{"compound": "NaBiS2", "space_group": "Pm", "method": "DFT (PBEsol)", "remark": "without LO-TO splitting", "highest phonon wavenumber at q = 0 (without LO–TO splitting) [cm^-1]": 280}
{"compound": "HgNi", "space_group": "Pm-3m", "system": "on the lattice of AuNi", "method": "DFT (LDA)", "remark": "without LO-TO splitting", "highest phonon wavenumber at q = 0 (without LO–TO splitting) [cm^-1]": 235}
{"compound": "germanium-I", "method": "GFN1-xTB (tight binding)", "cell volume per atom [Å³/atom]": 24.4, "experiment": "volume = 22.64 Å³/atom (298 K, diffraction)"}
{"compound": "TlInRuH6", "space_group": "P312", "method": "hybrid DFT (HSE06)", "ΔHf [eV atom⁻¹]": -0.02}
{"compound": "strontium palladium phosphide (SrPdP)", "space_group": "I41md, no. 109", "method": "MACE-MPA-0 (machine-learned potential)", "min. optical phonon freq. at Γ (imag. as negative) [cm^-1]": 80.48}
{"compound": "β-zinc pyrophosphate", "space_group": "C2/m, no. 12", "method": "SCAN+rVV10", "cell volume per atom [Å³/atom]": 10.6, "experiment": "Zn2P2O7 (C2/c): volume = 10.96 Å³/atom (diffraction)"}
{"compound": "potassium telluride (K2Te)", "space_group": "Fm-3m, no. 225", "method": "hybrid DFT (HSE06)", "calculated smallest direct gap [eV]": 2.961}
{"compound": "Ta2V4C3", "space_group": "P3m1", "method": "DFT (PBEsol)", "cell volume per atom [Å³/atom]": 11.7}